CuInSb in P4/nmm was studied in r2SCAN, where its electronic DOS in a window of about ±0.2 eV centered on the Fermi energy equals 0.385 states/eV per atom, its unscreened plasma energy averaged over polarisation directions equals 7.228 eV, its directionally averaged resistivity–mean free path product equals 11.26 10⁻¹⁶ Ω m², its in-plane ρ$_{0}$ × λ (⊥ c) equals 10.56 10⁻¹⁶ Ω m² and its ρλ along the c-axis equals 12.97 10⁻¹⁶ Ω m².
Within MEAM (force field), Pt in P6$_{3}$/mmc, No. 194 is found to have a cell volume per atom of 15.0 A^3/atom. When Pt (Fm-3m) is measured, the volume is 15.08 Å³/atom (diffraction).
K₂RbP in #225 was studied in r²SCAN+D3(BJ), where its directional harmonic mean hole mass ⟨1/m$_{h}$*⟩⁻¹ equals 1.143 m_0.
Within SevenNet-l3i5 (machine-learned potential), manganese phosphide (Mn$_{2}$P) in P4/nmm, No. 129 (remark: not the ground state) is found to have a ΔE$_{f}$ of -0.52 eV per atom.
cesium lithium zinc sulfide (CsLiZnS$_{2}$) in I$\bar{4}$m2, No. 119 was studied in HSE06, where its calculated E$_{g}$ equals 3.77 eV.
BiSb$_{3}$STe$_{5}$ in Pm, No. 6 was studied in r²SCAN+D3(BJ), where its directional harmonic mean hole mass ⟨1/m$_{h}$*⟩⁻¹ equals 0.130 m_0.
Within HSE06, Tb$_{2}$O$_{2}$S in P$\bar{3}$m1, No. 164 is found to have a calculated E$_{g}$ of 0.00 eV.
Within r2SCAN, YZr$_{3}$ intermetallic in Pmm2, No. 25 is found to have a cell parameter a of 3.331 angstrom, a b of 5.224 angstrom, a cell length c of 5.825 angstrom, a ρ$_{calc}$ of 5.939 g/cm³ and a ⟨d$_{NN}$⟩ of 3.213 angstrom.
Hf2TiGeO8 in Cmm2 was studied in PBEsol, where its cell volume per atom equals 11.2 A^3/atom.
AgSO$_{4}$ in P$\bar{1}$, No. 2 was studied in r2SCAN, where its cell volume per atom equals 13.7 A^3/atom.
Within DD-RSH-CAM, Ba$_{4}$Sb$_{3}$AsO$_{14}$ in C2/m, No. 12 is found to have a calculated E$_{g}$ of 4.13 eV.
sodium palladium hydride (Na$_{2}$PdH$_{6}$) in Fm$\bar{3}$m, No. 225 was studied in DD-r²SCANH, where its calculated E$_{g}$ equals 5.11 eV.
Within r2SCAN, gallium aluminum arsenide (GaAl$_{2}$As$_{3}$) in C222, No. 21 is found to have a longitudinal sound speed in the polycrystalline material of 5.673 km/s, a speed of sound (shear waves, polycrystal) of 3.289 km/s and a Debye temperature from elastic constants of 383.0 K.
Ag$_{2}$CdSnSTe$_{3}$ in Cm, No. 8 was studied in r²SCAN+rVV10, where its cell volume per atom equals 30.7 A^3/atom.
Within MACE-MPA-0 (machine-learned potential), zinc platinum oxide (ZnPtO$_{3}$) in R3c, No. 161 is found to have a ΔE$_{f}$ of -0.95 eV per atom.
Within PBEsol, Rb$_{2}$K$_{2}$BeAsP in R3m, No. 160 (uniaxial strain ∥ [11$\bar{2}$0]: -2%) is found to have a cell volume per atom of 34.0 A^3/atom.
Within LDA, cobalt carbide (Co$_{2}$C) in Pnnm, No. 58 (uniaxial strain ∥ [100]: +1.2%) is found to have an electronic DOS in a window of about ±0.2 eV centered on the Fermi energy of 0.981 states/eV per atom.
Within SevenNet-0 (machine-learned potential), yttrium silver antimonide (YAg$_{5}$Sb) in P4/mmm, No. 123 (remark: doubtful: it relaxed to a cell whose proportions differ from the given one's by over 8%) is found to have a cell volume per atom of 22.1 A^3/atom.
Within PBEsol, MgNi$_{5}$ intermetallic in Cmmm, No. 65 is found to have a cell volume per atom of 11.2 A^3/atom.
SrPtSn2Si in I4mm was studied in HSE12s, where its cell volume per atom equals 23.2 A^3/atom.
Within HSE06, TiTaMnNi intermetallic in F$\bar{4}$3m, No. 216 ((001) biaxial strain, ε = -0.5%) is found to have a cell volume per atom of 13.6 A^3/atom.
Mg$_{4}$HgSSe$_{4}$ in R3m, No. 160 was studied in PBEsol, where its frequency of the lowest Γ-point optical mode (negative values denote imaginary frequencies) equals 21.57 cm-1.
VMoCu$_{2}$Al$_{2}$ intermetallic in P4mm, No. 99 was studied in HSE06, where its calculated E$_{g}$ equals 0.00 eV.
rubidium silver bismuth chloride (Rb$_{2}$AgBiCl$_{6}$) in Fm$\bar{3}$m, No. 225 was studied in r2SCAN, where its electron effective mass equals 0.38 m_0.
Within PBEsol, sodium silver fluoride (NaAgF$_{6}$) in R$\bar{3}$, No. 148 (remark: doubtful) is found to have a directional harmonic mean hole mass ⟨1/m$_{h}$*⟩⁻¹ of 4.003 m_0.
Within HSE12s, mercury beryllium zinc telluride (HgBeZnTe$_{3}$) in P3m1, No. 156 is found to have a cell volume per atom of 28.8 A^3/atom.
Rb$_{2}$PBr$_{5}$ in I4mm, No. 107 was studied in PBEsol (remark: doubtful), where its directional harmonic mean hole mass ⟨1/m$_{h}$*⟩⁻¹ equals 1.674 m_0.
TaTiW$_{2}$ intermetallic in Fm$\bar{3}$m, No. 225 was studied in mBEEF, where its ΔE$_{f}$ equals -0.02 eV per atom.
Within r2SCAN, Mn$_{4}$GaAl intermetallic in Cmmm, No. 65 ((001) biaxial strain, ε = -3.6%) (remark: without LO-TO splitting) is found to have a highest Γ-point phonon frequency of 422 cm-1.
Within PBEsol, TaAsP in P4/nmm, No. 129 is found to have a ΔE$_{f}$ of -0.52 eV per atom.
Hg₃STeSe in #9 was studied in r²SCAN+D3(BJ)-ATM, where its ΔE$_{f}$ equals -0.22 eV per atom.
Within HSEsol+SOC, Nb2Pd3 in Immm is found to have a calculated E$_{g}$ of 0.00 eV.